DFT results

* Pd, external pressure of 6 GPa: WC density of states within about 0.2 eV of the Fermi energy 2.068 states/eV per atom, average Fermi velocity 3.067 10⁵ m/s, directionally averaged bare plasma frequency 7.675 eV, direction-averaged ρλ 3.971 10⁻¹⁶ Ω m² [experimental value: Pd (Fm-3m) at ambient pressure: plasma energy 5.5 eV]
* trigonal Al2NbRu3 (P-3m1): GGA-PBE density of states within about 0.2 eV of the Fermi energy 0.447 states/eV per atom
* cubic MgPt (P213): GGA-PBE density of states within about 0.2 eV of the Fermi energy 0.378 states/eV per atom
* hexagonal AlCu (P63/mmc): r²SCAN density of states within about 0.2 eV of the Fermi energy 0.230 states/eV per atom, average Fermi velocity 7.956 10⁵ m/s, directionally averaged bare plasma frequency 6.128 eV, bare in-plane plasma frequency ωp,ab 5.986 eV, Drude plasma frequency for light polarized along c 6.404 eV, direction-averaged ρλ 12.83 10⁻¹⁶ Ω m²
* trigonal AlRu (P3m1): PW91 density of states within about 0.2 eV of the Fermi energy 0.592 states/eV per atom, average Fermi velocity 3.651 10⁵ m/s
* trigonal CN2NbZr2 (P3m1): LDA (VWN) density of states within about 0.2 eV of the Fermi energy 0.312 states/eV per atom
* cubic AgAuIn (F-43m): LDA density of states within about 0.2 eV of the Fermi energy 0.378 states/eV per atom, average Fermi velocity 11.57 10⁵ m/s
* orthorhombic C2NbW (Imm2): GGA-PBE density of states within about 0.2 eV of the Fermi energy 0.580 states/eV per atom, average Fermi velocity 3.304 10⁵ m/s
* trigonal CNNbTi (P3m1), with the lattice vectors of NbMoCN: WC density of states within about 0.2 eV of the Fermi energy 0.599 states/eV per atom, average Fermi velocity 3.136 10⁵ m/s
* trigonal GaHPbSi (P3m1): GGA-PBE density of states within about 0.2 eV of the Fermi energy 0.222 states/eV per atom, average Fermi velocity 5.590 10⁵ m/s
* hexagonal Li2Sn (P63/mmc): GGA-PBE density of states within about 0.2 eV of the Fermi energy 0.301 states/eV per atom
* α-Mg: RPBE density of states within about 0.2 eV of the Fermi energy 0.411 states/eV per atom, average Fermi velocity 10.03 10⁵ m/s, directionally averaged bare plasma frequency 7.577 eV, bare in-plane plasma frequency ωp,ab 7.365 eV, Drude plasma frequency for light polarized along c 7.983 eV, direction-averaged ρλ 9.881 10⁻¹⁶ Ω m²
* NbRh3 (Pm-3m), on the lattice of HfRh3: PW91 density of states within about 0.2 eV of the Fermi energy 0.657 states/eV per atom, average Fermi velocity 4.769 10⁵ m/s
* theta-TaN (P-6m2): r²SCAN density of states within about 0.2 eV of the Fermi energy 0.028 states/eV per atom
* D019 AlLa3: GGA-PBE density of states within about 0.2 eV of the Fermi energy 1.131 states/eV per atom
* fluorite-type Al2Pt (Fm-3m), +1.6% (110) biaxial strain: WC density of states within about 0.2 eV of the Fermi energy 0.395 states/eV per atom, average Fermi velocity 9.789 10⁵ m/s
* tetragonal Al2IrPt (P4/mmm): revTPSS density of states within about 0.2 eV of the Fermi energy 0.227 states/eV per atom, average Fermi velocity 9.006 10⁵ m/s, directionally averaged bare plasma frequency 6.399 eV, bare in-plane plasma frequency ωp,ab 5.153 eV, Drude plasma frequency for light polarized along c 8.351 eV, direction-averaged ρλ 12.70 10⁻¹⁶ Ω m²
* Sn2CuIn (P-6m2): GGA-PBEsol density of states within about 0.2 eV of the Fermi energy 0.416 states/eV per atom, directionally averaged bare plasma frequency 8.030 eV, bare in-plane plasma frequency ωp,ab 8.272 eV, Drude plasma frequency for light polarized along c 7.522 eV, direction-averaged ρλ 9.157 10⁻¹⁶ Ω m², product of resistivity and electron mean free path in the ab plane 8.827 10⁻¹⁶ Ω m²
* TiHfC2 (P4/mmm): GGA-PBE density of states within about 0.2 eV of the Fermi energy 0.149 states/eV per atom
* AlB2-type ScB2 (P6/mmm): LDA (VWN) density of states within about 0.2 eV of the Fermi energy 0.310 states/eV per atom, average Fermi velocity 5.982 10⁵ m/s
* NbTa2C3 (I4/mmm): GGA-PBEsol density of states within about 0.2 eV of the Fermi energy 0.281 states/eV per atom, polycrystalline shear modulus in the Voigt-Reuss-Hill approximation 237.8 GPa, Young's modulus (Voigt–Reuss–Hill average) 577.3 GPa, elastic tensor component C11 643.3 GPa, elastic tensor component C12 258.9 GPa, elastic tensor component C13 112.2 GPa
* cubic Ag2GeLi (Fm-3m), with the lattice vectors of LiCu2Ge: LDA density of states within about 0.2 eV of the Fermi energy 0.194 states/eV per atom, average Fermi velocity 12.75 10⁵ m/s
* tetragonal ordered Zr0.5Hf0.5C (P4/mmm): SCAN density of states within about 0.2 eV of the Fermi energy 0.119 states/eV per atom
* tetragonal AgAl5MoW (P4/mmm): GGA-PBE (remark: doubtful) density of states within about 0.2 eV of the Fermi energy 0.166 states/eV per atom
* rock-salt ScP (Fm-3m): GGA-PBEsol density of states within about 0.2 eV of the Fermi energy 0.133 states/eV per atom, directionally averaged bare plasma frequency 3.246 eV, direction-averaged ρλ 35.04 10⁻¹⁶ Ω m²
* tetragonal In (I4/mmm): WC density of states within about 0.2 eV of the Fermi energy 0.450 states/eV per atom, average Fermi velocity 15.07 10⁵ m/s, directionally averaged bare plasma frequency 10.56 eV, bare in-plane plasma frequency ωp,ab 10.70 eV, Drude plasma frequency for light polarized along c 10.26 eV, direction-averaged ρλ 7.143 10⁻¹⁶ Ω m² [experimental value: plasma energy 10.9 eV (unrestricted Drude plus two-Lorentz fit)]
* tetragonal AgMo3 (P4/mmm): GGA-PBEsol density of states within about 0.2 eV of the Fermi energy 0.927 states/eV per atom, average Fermi velocity 3.476 10⁵ m/s, polycrystalline shear modulus in the Voigt-Reuss-Hill approximation 66.75 GPa, Young's modulus (Voigt–Reuss–Hill average) 181.0 GPa, elastic tensor component C11 258.5 GPa, elastic tensor component C12 189.2 GPa
* D022 Al3Nb: PW91 density of states within about 0.2 eV of the Fermi energy 0.131 states/eV per atom
* hexagonal Ir3Pt (P-6m2): r²SCAN density of states within about 0.2 eV of the Fermi energy 1.336 states/eV per atom, average Fermi velocity 4.309 10⁵ m/s
* δ-H2Ti (Fm-3m), external pressure of 6 GPa: GGA-PBEsol density of states within about 0.2 eV of the Fermi energy 0.541 states/eV per atom, average Fermi velocity 2.001 10⁵ m/s, directionally averaged bare plasma frequency 3.039 eV, direction-averaged ρλ 10.43 10⁻¹⁶ Ω m²
* trigonal CuPdSn2 (P-3m1): LDA (VWN) density of states within about 0.2 eV of the Fermi energy 0.330 states/eV per atom, average Fermi velocity 10.14 10⁵ m/s
* Ti2CuAl (P4/mmm): r²SCAN density of states within about 0.2 eV of the Fermi energy 0.877 states/eV per atom, polycrystalline shear modulus in the Voigt-Reuss-Hill approximation 61.74 GPa, Young's modulus (Voigt–Reuss–Hill average) 159.9 GPa, elastic tensor component C11 176.6 GPa, elastic tensor component C12 95.36 GPa, elastic tensor component C13 111.8 GPa